Calculated properties

crystal	symmetry	experimental value	method	volume [Å³/atom]
monoclinic WO2	P21/c	volume = 11.09 Å³/atom (diffraction)	HSEsol	10.8